DFT results

Formula  Space group  System  experiment  Functional  Remark  Cell volume per atom [Å³/atom]
CoGdPb5  P4/mmm, no. 123  +1% equibiaxial strain in (001)  -  SevenNet-l3i5 (machine-learned potential)  -  27.1
GaSb2Se  C2/m, no. 12  initially P-1  -  DFT-r2SCAN  doubtful: it relaxed to a cell whose proportions differ from the given one's by over 8%  32.7
NbNiSi3  Cmmm, no. 65  -  -  vdW-DF3-opt2  -  14.4
GeSi2O6  C222  -1.6% biaxial strain in the (001) plane  -  DFT-PBEsol  -  14.7
BaBiO3  Pm-3m, no. 221  P = 1.5 GPa  BaBiO3 (C2/m) at ambient pressure: volume = 16.51 Å³/atom (diffraction)  DFT-PBEsol  -  16.4
CoPdSe3  R3c, no. 161  -  -  DFT-r2SCAN  -  18.5
ordered Si0.5Ge0.5  I-4m2, no. 119  -  -  DFT-PBEsol  -  16.7
As6In7N  R3m, no. 160  -  -  PET-OMat-S (machine-learned potential)  -  27.6